Computed values

trigonal ordered In0.5Ga0.5N [P3m1], +1% (0001) biaxial strain by SevenNet-l3i5 (machine-learned potential) (remark: without LO-TO splitting) => highest Γ-point phonon frequency 604 cm-1
monoclinic ordered Hf0.5Zr0.5O2 [P2_1/m], +2% (001) biaxial strain by HSE06@PBE => calculated smallest valence-to-conduction band gap at the same k-point 6.309 eV
monoclinic AlIn3P2As2 [Cm] by DFT-LDA => electron effective mass m* 0.05 mₑ
Sr2ZrSnO6 [Fm-3m] by GGA-PBEsol => ν_VRH 0.262, longitudinal wave velocity of the polycrystalline aggregate 6.999 km s⁻¹, polycrystalline shear wave velocity 3.975 km s⁻¹, Debye characteristic temperature from elastic data 549.2 K
Nb2WTiO8 [Pm] by SevenNet-l3i5 (machine-learned potential) => mean atomic volume 12 Å3/atom
trigonal ordered W0.5Mo0.5N [P3m1], -4.5% biaxial (0001) strain at constant perpendicular cell length by r²SCAN => DOS near E_F (about ±0.2 eV) 0.543 states/eV per atom
AuAg3 [P63/mmc] by GGA-PBEsol => density ρ 12.91 g/cm3, average nearest-neighbour interatomic distance 2.863 Å, cell parameter a 5.728 Å, unit-cell edge length c 4.714 Å, closest interatomic contact involving gold 2.864 Å
tetragonal PaYO4 [I4_1/amd], +1.5% (001) biaxial strain by r2SCAN+D3(BJ) => calculated energy gap 3.1 eV
YCl3, sheet, -1.5% biaxial strain in its plane by GGA-PBE => valence band maximum below the vacuum level 8.4 eV
HfFeGe [P-62m] by r²SCAN => DOS near E_F (about ±0.2 eV) 0.715 states/eV per atom, spin polarization near E_F -72.39 %, max. atomic spin moment m_s 2.346 Bohr magnetons
face-centered cubic cobalt by DFT-LDA => magnetic moment 1.6 μ_B/atom; vs experiment: saturation moment per atom = 1.7 μB (close-packed cubic)
rhombohedral Mn2Sb3V3O14 [R-3m] by PBE+U => max. atomic spin moment m_s 4.600 Bohr magnetons
tetragonal SnHf2SiO8 [I-4m2], +1% (001) biaxial strain by MACE-MPA-0 (machine-learned potential) => E(ε) − E(0) 2.446 meV/atom, average in-plane normal stress (+ tensile, − compressive) 3.132 GPa
lautite (CuAsS) by r2SCAN+rVV10 (remark: doubtful: it includes the strain energy of another functional's geometry) => E_form -0.3 eV/atom; vs experiment: formation enthalpy = -64.11 kJ/mol, or -0.2215 eV/atom (298 K, EMF with Cu+ solid electrolyte)
PdPtS4, 2D sheet, biaxially strained in plane by +3% by GGA-PBE => electron affinity 5.3 eV
orthorhombic Al3As2Sb [Imm2] by r²SCAN => electron effective mass m* 0.33 mₑ
PbSe, sheet, -1% biaxial strain in its plane by HSE => electron affinity 2.9 eV
tetragonal Pb4HgPd [I422], uniaxial [001] strain of -2% by AM05 => mean atomic volume 25 Å3/atom
trigonal ReAl2 [P-3m1] by GGA-PBE (remark: doubtful: it includes the strain energy of another functional's geometry) => E_form -0.1 eV/atom
Fe6CoNi [Amm2], -0.5% biaxial strain in the (001) plane by PET-OMat-S (machine-learned potential) => mean atomic volume 11 Å3/atom
CdHgTe2 [P3m1] by GGA-PBEsol => mean atomic volume 34 Å3/atom
trigonal In5BN6 [P31m] by r2SCAN+D3(BJ)-ATM => calculated smallest valence-to-conduction band gap at the same k-point 0.445 eV
wurtzite zinc(II) sulfide by CHGNet 0.3.0 (machine-learned potential) => bulk modulus 67 GPa; vs experiment: bulk modulus = 76 GPa (single crystal)
trigonal ordered HgS0.5Se0.5 [P3m1], uniaxial [0001] strain of +1.5% by DFT-LDA => mean atomic volume 27 Å3/atom
tetragonal HgZr2N2 [P4mm] by GGA-PBEsol => E_form -1.1 eV/atom
orthorhombic PbSi2CGe2 [Imm2] by GGA-PBEsol => mean atomic volume 21 Å3/atom
GeBiSbTe4 [R-3m], +2% uniaxial strain along [1-100] by rVV10 => electron effective mass m* 0.12 mₑ
tetragonal Ni6FeMn [P4/mmm] by SCAN (remark: doubtful: it includes the strain energy of another functional's geometry) => E_form -0.2 eV/atom
monoclinic VZr3Hf2N6 [C2], uniaxial [010] strain of +1.5% by GGA-PBE => DOS near E_F (about ±0.4 eV) 0.372 states/eV per atom
hexagonal SnPtLa [P-62m] by GGA-PBE => cell parameter a 7.726 Å, unit-cell edge length c 4.213 Å, density ρ 10.36 g/cm3, average nearest-neighbour interatomic distance 2.972 Å; vs experiment: a = 7.626, c = 4.186 Å (Guinier X-ray powder diffraction)
lead monoxide (PbO), 2D sheet, lattice parameters set to SnO values by r²SCAN => lowest zone-center optical phonon frequency (negative if imaginary) 64.65 cm-1
rhombohedral ordered Ga1.5Al0.5O3 [R3], +3% (0001) biaxial strain by GFN1-xTB (tight binding) => mean atomic volume 11 Å3/atom